We ran r2SCAN meta-GGA on Ba5Pt (space group Cm) and found that its cell volume per atom is 54.1 Å^3/atom.

When H2O (space group C2221) is calculated with r2SCAN+rVV10, the cell volume per atom is 8.5 Å^3/atom. In the lab, it shows a volume of 8.13 Å³/atom (diffraction).